DFT results

[PET-OMat-S+D3(BJ) (machine-learned potential)] α-cristobalite SiO2 (#92): volume = 13.9 Å³ per atom [experimental value: volume = 14.27 Å³/atom (296 K, diffraction)]
[DFT-PBEsol] Al3Ga4As7 (#160), R3m order with 43% unlike pairs: energy relative to the R3m order with 14% unlike pairs = 1.766 meV/atom
[DFT-PBE] Ti3ZrO8 (#115), +2.4% biaxial strain in the (001) plane: lattice constant a = 3.954 Å, lattice constant c = 9.701 Å, density = 3.973 g/cm³, mean distance to the nearest neighbour = 1.979 Å, shortest distance from Zr to its first shell of neighbours = 2.055 Å, longest distance from Zr to its first shell of neighbours = 2.178 Å
[MACE-MPA-0 (machine-learned potential)] Ti2SnPb3O9 (#123) (remark: without LO-TO splitting): top optical phonon = 743 cm⁻¹
[DFT-PBE] simple cubic Bi (#221): density of states within about 0.2 eV of the Fermi level = 0.576 states/eV per atom, mean Fermi velocity = 16.36 10⁵ m/s, shear modulus (Hill average) = 17.13 GPa, Young's modulus (Hill average) = 45.79 GPa, elastic constant C11 = 121.0 GPa, elastic constant C12 = 9.56 GPa [experimental value: Bi (A7, R-3m): shear modulus = 12.75 GPa (298 K); Bi (R-3m): Young's modulus = 32 GPa (in tension)]
[DFT-PBE] Ni5Lu (#191), +2% uniaxial strain along [1-100], other dimensions held: density of states within about 0.2 eV of the Fermi level = 1.041 states/eV per atom, spin polarisation near the Fermi level = -35.28 %, largest spin moment on one atom = 0.381 μB, energy relative to the unstrained cell = 3.939 meV/atom, uniaxial stress, positive in tension = 4.599 GPa
[DFT-PBEsol] shandite-type Sn2Ni3S2, +1% biaxial strain in the (10-10) plane: calculated band gap = 0.00 eV [experimental value: unstrained Sn2Ni3S2 (R-3m): band gap = 0 eV (metallic, no gap)]
[MACE-MPA-0 (machine-learned potential)] Zn4Cu (#12), +3% uniaxial strain along [100]: volume = 14.1 Å³ per atom